compound, space group, case, experimental value, method, remark, result
Ag3Zn5, Cmmm, -, -, DFT-r2SCAN, -, crystallographic density Dx 8.875 g/cm3; average nearest-neighbor distance 2.706 Å; lattice parameter a 7.417 Å; lattice parameter b 8.021 Å; c 4.092 Å; mean first-shell distance at the Ag site 2.825 Å
palladium diphosphide, C2/c, -, -, DFT-PBEsol, -, K0 123 GPa
Sc2InN3, P-3m1, +1% [0001] uniaxial strain, -, rSCAN, -, E_strained − E_unstrained 1.275 meV atom⁻¹; stress along the uniaxial loading direction (positive for tension) 3.608 GPa
Ba2ZnWO6, Fm-3m, +3.6% biaxial strain in the (110) plane, -, r2SCAN+SOC, -, calculated smallest direct gap 3.345 eV
VPtS3Se, P3m1, -, -, r2SCAN+D3(BJ), -, E_f -0.7 eV atom⁻¹
zinc metagermanate, Amm2, -, -, DFT (LDA), -, cell volume per atom 14 Å³ per atom
Ba3Hf2O7, I4/mmm, +0.75% isotropic strain within the (100) plane, -, DFT-PBEsol, -, calculated energy gap 3.5 eV
Ca4AsSbO, I4mm, -0.8% isotropic strain within the (100) plane, -, PBEsol+D3, -, E_strained − E_unstrained 1.158 meV atom⁻¹; average in-plane stress (tensile positive) -1.030 GPa
Ba4N2HI, R-3m, +0.75% [0001] uniaxial strain, -, DFT-PBEsol, -, calculated energy gap 1.0 eV
RbSrH2F, P4/mmm, -, -, WC, -, hole effective mass mh* harmonically averaged over directions 0.727 m0; Voigt–Reuss–Hill shear modulus 16.85 GPa; polycrystalline Young's modulus (Hill) 42.10 GPa; C11 52.15 GPa; C12 4.39 GPa
CoNi2Ag, R-3m, -, -, DFT-HSE06, doubtful: the cell isn't fully relaxed, DOS near EF (about ±0.2 eV) 0.325 states/eV per atom; near-EF spin polarization -28.88 %; largest on-site spin moment 2.062 μ_B
Mg6SSe5, C2/m, -, -, PET-OMat-S+D3(BJ) (machine-learned potential), -, K0 68 GPa
NbN, I41md, +2.4% biaxial strain in the (001) plane, -, DFT-HSE06, -, calculated smallest direct gap 1.016 eV
Hf2ZnN, R-3m, -, -, optB88-vdW, -, DOS near EF (about ±0.2 eV) 0.411 states/eV per atom; average electron speed at the Fermi level 4.494 10⁵ m/s
Bi2CrAlO6, R3, same cell size and shape as Bi2CrGaO6, -, AM05, -, net magnetization 0.3 μB/atom
ordered CaS0.25Se0.75, Cmmm, -2.4% isotropic strain within the (001) plane, -, DFT-PBEsol, without LO-TO splitting, highest optical phonon frequency at Γ 275 cm^-1
TiRu3, Pm-3m, -, -, DFT-PBEsol, -, E_f -0.2 eV atom⁻¹
ordered Cd0.75Hg0.25Te, R3m, "+2.25% uniaxial deformation along [1-100], cell otherwise fixed", -, Stillinger-Weber (force field), without LO-TO splitting, highest optical phonon frequency at Γ 198 cm^-1
full-Heusler ScCo2Sn, -, external pressure of 10 GPa, "ScCo2Sn (Fm-3m) at ambient pressure: ordered moment 0.55 μB (for Co, magnetization at 5 K)", DFT (LDA), -, DOS near EF (about ±0.2 eV) 0.534 states/eV per atom; average electron speed at the Fermi level 3.242 10⁵ m/s; near-EF spin polarization 35.41 %; largest on-site spin moment 0.547 μ_B
NiSbO2, C222_1, +1% [100] uniaxial strain, -, MACE-MPA-0 (machine-learned potential), doubtful: it relaxed to a cell whose proportions differ from the given one's by over 8%, E_strained − E_unstrained 0.189 meV atom⁻¹; stress along the uniaxial loading direction (positive for tension) 0.373 GPa
Zr2Co, I4/mcm, -, volume 18.62 Å³/atom (diffraction), mBEEF, -, cell volume per atom 18 Å³ per atom
AuRhO2, R-3m, -, -, optB88-vdW, without LO-TO splitting, highest optical phonon frequency at Γ 620 cm^-1
Ta3VN2, P3m1, -, -, WC, -, DOS near EF (about ±0.2 eV) 0.445 states/eV per atom
SrMgCdH6, P312, -, -, DFT-PBEsol, -, ε∞ (isotropic average) 4.584; isotropically averaged refractive index n(λ → ∞) 2.141; refractive index difference ne − no -0.137